Calculated properties

Q: What does HSE06 give for BaSrTcO$_5$ in Pnma?
A: The theoretical band gap is 1.2 eV.

Task: estimate the HSE06 result for SrCa3Cd2O6 in C2/m.
Answer: theoretical minimum direct energy gap 4.08 eV and theoretical band gap including spin-orbit coupling 3.75 eV

Q: What does r2SCAN give for RhPt5Ge2 in P-1?
A: The formation energy per atom is -0.3 eV per atom.

Task: estimate the r2SCAN result for Re$_2$Au$_5$Al$_2$Si$_2$ in I4/mmm.
Answer: incompressibility 182 GPa

Q: What does r2SCAN give for KRh$_3$O$_6$(0001) in P6$_3$/m?
A: The oxygen adsorption energy calculated with the r²SCAN functional is 3.38 eV.

Task: estimate the HSE06 result for Mn$_2$TiO$_5$ in C2/c.
Answer: theoretical band gap 2.1 eV

Task: estimate the r²SCAN+U result for Li16Ni4CrO4(PO4)7 in P1.
Answer: calculated density 2.89 g cm⁻³ and energy relative to competing phases 52 meV atom⁻¹

Task: estimate the r2SCAN result for Mo$_2$GaB$_2$(110) in P4/mbm.
Answer: workfunction 4.5 eV

Q: What does r²SCAN+U+rVV10 give for CuTcO$_4$(01$\bar{1}$2) in P3$_1$21?
A: The specific surface energy is 0.3 J m-2.

Task: estimate the r²SCAN+rVV10 result for CsPrMgTe$_3$ in Cmcm.
Answer: formation energy per atom -1.5 eV per atom

Task: estimate the r²SCAN+rVV10 result for LiBa$_4$BiTe$_3$ in Pbcm.
Answer: formation energy per atom -1.7 eV per atom

Q: What does r2SCAN give for Cs3Mo2N5 in I41?
A: The calculated density is 4.77 g cm⁻³, the energy relative to competing phases is 27 meV atom⁻¹ and the cohesive energy (E$_{coh}$) is 4.28 eV per atom.

Task: estimate the r2SCAN result for Cs$_3$Ti$_{10}$O$_{10}$N$_5$ in C2/m.
Answer: formation energy per atom -2.6 eV per atom

Q: What does r2SCAN give for BaLa9Al2N8 in P4mm?
A: The surface energy of the most stable facet and termination is 0.62 J m-2.

Q: What does PBEsol give for LiPt$_4$CuZnAl in P4/mmm?
A: The rigidity modulus is 70 GPa and the Young's modulus E is 186 GPa.

Task: estimate the r2SCAN result for Ta$_{41}$Sb$_6$Se$_{10}$ in C2.
Answer: formation energy per atom -0.3 eV per atom

Q: What does r²SCAN+rVV10 give for B$_{13}$C$_4$N$_{13}$ in Cc?
A: The rigidity modulus is 103 GPa and the Young's modulus E is 249 GPa.

Task: estimate the r²SCANh result for TaVO$_5$ in P2$_1$/c.
Answer: theoretical minimum direct energy gap 2.95 eV, calculated density 6.68 g cm⁻³ and energy relative to competing phases 91 meV atom⁻¹

Q: What does HSE06 give for ZnIn$_2$SnN$_4$ in Pmn2$_1$?
A: The theoretical band gap is 1.0 eV.

Q: What does r2SCAN give for Rh$_3$In$_6$Te in Fmm2?
A: The formation energy per atom is -0.4 eV per atom.

Task: estimate the HSE06 result for TiSnO$_4$ in Cmmm.
Answer: theoretical minimum direct energy gap 3.40 eV

Task: estimate the DD-r²SCANH with spin-orbit coupling result for wurtzite-derived Mg2SbN3 in Cmc21.
Answer: excess of the smallest direct bandgap over the fundamental bandgap at the DD-r2SCANH level 0.00 eV

Task: estimate the r²SCAN+rVV10 result for Zn$_2$Ga$_4$Se$_5$S$_3$ in P2$_1$.
Answer: rigidity modulus 30 GPa and Young's modulus E 75 GPa

Q: What does a learned potential (on structures that it relaxed and DFT didn't) give for K$_2$BaO$_2$ in P$\bar{3}$m1 (ion: O, by: vacancy, directions: 1)?
A: The diffusion barrier of oxygen vacancies along the easiest route, computed with a machine-learning force field (MLFF) is 0.67 eV.

Task: estimate the r2SCAN result for VCoPt$_2$ in I4/mmm (remark: the magnetic order is undecided).
Answer: magnetization M 0.0 Bohr magnetons per atom

Q: What does r2SCAN give for NaPd$_3$Ge$_2$ in Imma?
A: The rigidity modulus is 40 GPa and the Young's modulus E is 106 GPa.

Q: What does the study of doping limits (r²SCAN, against HSE06's band edges) give for LiAgZn4Al2O8 in Pc?
A: The n-type doping limit below the CBM is 1.04 eV, the p-type Fermi-level pinning energy above the valence-band maximum is 1.57 eV and the lower of the n-type and p-type doping limits is 1.04 eV.

Task: estimate the HSE06 result for RbIn$_8$As$_7$Te$_2$ in P$\bar{4}$m2.
Answer: theoretical minimum direct energy gap 0.49 eV and theoretical band gap including spin-orbit coupling 0.41 eV

Task: estimate the HSE06 result for InGaN$_2$ in I$\bar{4}$2d.
Answer: theoretical minimum direct energy gap 1.50 eV
When In0.5Ga0.5N (alloy, wurtzite, P63mc) is measured, the band gap is 1.75 eV (film, 295 K, optical absorption).

Q: What does r²SCAN+rVV10 give for Cu$_3$Ga$_3$Te$_4$Se$_2$ in C2?
A: The rigidity modulus is 29 GPa and the Young's modulus E is 75 GPa.

Q: What does PBEsol give for Zr$_2$Re$_7$N$_{14}$ in C222$_1$?
A: The incompressibility is 226 GPa.

Q: What does r²SCAN+rVV10 give for TlBiS2 in R-3m?
A: The theoretical band gap is 0.6 eV.
As measured, it has a band gap of 0.4 eV.